B1 calcium telluride, neutral Cu(i), supercell of 32 atoms
functional: WC
remark: doubtful
net μ_spin per cell: 0.344 μB
maximum atom-resolved spin moment: 0.012 μB

ordered WS0.5Se1.5 (P21/m), sheet, 2-layer slab
functional: PBE+D3(BJ)
EA: 3.9 eV

CdZn4S5 (I-4m2)
functional: DFT-PBE
calculated E_g^dir: 1.679 eV
measured: CdZn4S5 (alloy, F-43m): band gap = 3.25 eV (film, 190 nm, optical absorption)

silver indium telluride (110) surface (I-42d), film thickness 7.0 Å
functional: DFT-PBE
specific surface energy: 0.2 J/m2

Na2AgAl3O6 (C2/m)
functional: DFT-PBEsol
bulk modulus B: 147 GPa

W3AlC2 (P63/mmc)
functional: DFT-PBEsol
N(E) within ~0.4 eV of E_F: 0.650 states/eV per atom

YNiAl (P31m)
functional: DFT-PBEsol
N(E) within ~0.4 eV of E_F: 0.711 states/eV per atom

Na2Bi2S3Te (Cm)
functional: DFT-PBE
electron effective mass m*: 0.22 m_0